First-principles data

PBE predicts that V5Mn5Si6 in P31m (remark: not the ground state) has an average DOS within approximately ±0.4 eV of the Fermi level of 0.973 states/eV per atom, a DOS spin polarization near EF of -0.86 % and a maximum spin magnetic moment on a single atom of 2.133 Bohr magnetons.
r2SCAN predicts that fluorite-type In2Pt has an average DOS within approximately ±0.2 eV of the Fermi level of 0.362 states/eV per atom and a ⟨vF⟩ of 11.99 10⁵ m/s.
HSE06@PBE predicts that lanthanum niobate in I41/a, #88 has a calculated Eg (direct) of 6.239 eV. In experiments on LaNbO4 (monoclinic fergusonite, C2/c), the band gap is 4.35 eV (powder, UV-vis diffuse reflectance).
revPBE predicts that ordered Ge0.5Si2.5N4 in Pm, #6 has an effective mass of electrons of 0.52 m_e.
PBEsol gives tungsten(VI) oxide in P-421m, #113 a volume of 14.0 Å³ per atom. In the lab, WO3 (P21/c) shows a volume of 13.24 Å³/atom (diffraction).
revPBE gives Ti2SrBaSe6 in P4/mmm, #123 (pressure: 8 GPa) (remark: doubtful) an average DOS within approximately ±0.2 eV of the Fermi level of 0.288 states/eV per atom.
PBE0 gives BST50 in Fm-3m, #225 a calculated band gap of 3.93 eV. Experimentally, Ba0.5Sr0.5TiO3 (alloy, Pm-3m) has an optical gap of 3.2 eV (film, spin-coated at 8000 rpm on Si(100), annealed 850 C, reflectance Tauc plot).
Stillinger-Weber (force field) predicts that ZnCd5S5Se in P31m, #157 has a lowest optical-branch frequency at the BZ center (negative for an imaginary mode) of 93.72 cm⁻¹.